Compound; Symmetry; System; experiment; Method; Remark; Result
tetragonal NbO2 (niobium dioxide); I41/amd, no. 141; +3% equibiaxial strain in (001); -; AM05; -; N(E) within ~0.2 eV of EF 0.329 states/eV per atom
PuGa2; P6/mmm; +1.5% biaxial strain in the (11-20) plane; -; r²SCAN; -; "N(E) within ~0.2 eV of EF 0.983 states/eV per atom; ⟨vF⟩ 2.377 10⁵ m/s; spin polarisation near the Fermi level 47.57 %; largest on-site spin moment 5.335 Bohr magnetons; strain energy 3.207 meV atom⁻¹; mean biaxial stress (tension positive) 1.942 GPa"
trigonal NbSi2O6; P-31m, no. 162; -; -; SCAN+rVV10; -; N(E) within ~0.2 eV of EF 0.619 states/eV per atom
tetragonal Al4CoRu3; I4/mmm, no. 139; +1.5% equibiaxial strain in (110), other strain components zero; -; vdW-DF3-opt1; -; N(E) within ~0.2 eV of EF 0.696 states/eV per atom
rhombohedral Zn4S2SeTe; R3m, no. 160; -; -; GGA-PBEsol; -; N(E) within ~0.2 eV of EF 0.182 states/eV per atom
cubic WCoBa2O6; Fm-3m, no. 225; -; ordered moment 2 μB (cubic double perovskite, rock-salt ordered, powder, for Co, 2 K, neutron diffraction); LDA; -; "N(E) within ~0.2 eV of EF 0.476 states/eV per atom; spin polarisation near the Fermi level -100 %; largest on-site spin moment 2.531 Bohr magnetons"
orthorhombic TiSiC2; Pmm2, no. 25; -; -; GGA-PBEsol; -; "N(E) within ~0.2 eV of EF 0.388 states/eV per atom; ⟨vF⟩ 4.831 10⁵ m/s"
rhombohedral CrTa3Zr2; R-3m, no. 166; +2.4% [1-100] uniaxial strain, lateral dimensions fixed; -; rVV10; -; N(E) within ~0.2 eV of EF 1.527 states/eV per atom
hexagonal NbS (niobium monosulfide); P-6m2, no. 187; +0.75% equibiaxial strain in (0001); -; r²SCAN; -; "N(E) within ~0.2 eV of EF 0.614 states/eV per atom; ⟨vF⟩ 5.636 10⁵ m/s; strain energy 1.910 meV atom⁻¹; mean biaxial stress (tension positive) 2.420 GPa"
Ta3Ag2; I4/mmm; -; -; HSE; -; N(E) within ~0.2 eV of EF 0.474 states/eV per atom
cubic NaC (sodium carbide); Fm-3m, no. 225; -; -; LAK; -; "N(E) within ~0.2 eV of EF 1.111 states/eV per atom; ⟨vF⟩ 3.428 10⁵ m/s"
tetragonal ZrHf2Ge2; P4/mbm, no. 127; -; -; r2SCAN+SOC; -; N(E) within ~0.2 eV of EF 0.670 states/eV per atom
orthorhombic Ag4Au5Pd; Cmmm, no. 65; -; -; WC; -; N(E) within ~0.2 eV of EF 0.272 states/eV per atom
VC; P-6m2; -; VC (Fm-3m): shear modulus 159 GPa, Young's modulus 434 GPa (ceramic, 298 K, self-bonded sintered compact); GGA-PBEsol; -; "N(E) within ~0.2 eV of EF 0.854 states/eV per atom; ⟨vF⟩ 2.611 10⁵ m/s; spin polarisation near the Fermi level -12.57 %; Voigt–Reuss–Hill shear modulus 150.8 GPa; E_VRH 385.6 GPa; C11 476.9 GPa"
monoclinic Mo2TiSi3Ge3; C2, no. 5; +2.4% [010] uniaxial strain, lateral dimensions fixed; -; r²SCAN; -; "N(E) within ~0.2 eV of EF 0.339 states/eV per atom; strain energy 7.864 meV atom⁻¹; σ (uniaxial, tension positive) 7.018 GPa"
AlAuF6; R-3; -; -; r²SCAN; doubtful: a missing or small moment may come from starting with too little spin, or none; N(E) within ~0.2 eV of EF 1.281 states/eV per atom